First-principles data

fluorite cadmium fluoride, (110) face, 9.5 Å film
functional: PBEsol
theoretical band gap: 2.81 eV
measured: bulk CdF2 (Fm-3m): band gap 8.0 eV (approximate value)

hafnium silicate (space group P6_3mc), (10-10) face, 5.1 Å film
functional: r2SCAN
theoretical band gap: 5.23 eV
measured: bulk HfSiO4 (amorphous): band gap 6.0 eV

GeSiO4 (space group P2_1), (100) face, 13.2 Å film
functional: optB86b-vdW
theoretical band gap: 1.07 eV

CoPd3Ni2 (space group C2/m), (100) surface, 12.8 Å film
functional: LDA
theoretical band gap: 0.00 eV

AlGaN2 (space group P3m1)
functional: LDA
theoretical band gap: 2.82 eV

LaCu2Sn2 (space group P4/nmm)
functional: r2SCAN
theoretical band gap: 0.00 eV

TiZrBa2O6 (space group P4/mmm)
functional: HSEsol
theoretical band gap: 3.74 eV
measured: TiZrBa2O6 (alloy, Pm-3m): band gap 3.3 eV (diffuse reflectance)

Ga3InPAs3 (space group Pm)
functional: HSE06@PBE
theoretical band gap: 1.13 eV

Cs2HfS3 (space group P21/m), (010) surface, 7.7 Å film
functional: HSE06@PBE
theoretical band gap: 3.62 eV

zinc-blende SnC (space group F-43m), (110) surface, 7.2 Å film, hydrogen-capped
functional: HSE06@PBE
theoretical band gap: 2.89 eV

GaIn2P2As (space group Imm2), (100) face, 8.2 Å film
functional: PBEsol
theoretical band gap: 1.11 eV

Sb2SeTe2 (space group R3m), two-dimensional crystal, 2 layers
functional: HSE06@PBE
theoretical band gap: 0.60 eV
measured: bulk Sb2SeTe2 (R-3m): band gap 0.34 eV (296 K, optical transmission)